orthorhombic BaF2 (Pnma): theory against experiment

Bulk modulus: expt.: 51 GPa (powder, X-ray diffraction in helium); 79 GPa (PbCl2 type) | calculated: GGA-PBEsol 59.22 GPa; the RPA on the bulk modulus (on r2SCAN's orbitals) 58.5 GPa; r2SCAN+rVV10 66 GPa; r²SCAN 61 GPa; PET-OMAD-S (machine-learned potential) 55.66 GPa
Density: expt.: 5.409 g/cm³ (orthorhombic) | calculated: HSE 5.34 g/cm³; r2SCAN0 5.49 g/cm³; PBE0 5.36 g/cm³; r²SCAN 5.43 g/cm³; GGA-PBE 5.22 g/cm³; GGA-PBEsol 5.559 g/cm³; r2SCAN+rVV10 5.54 g/cm³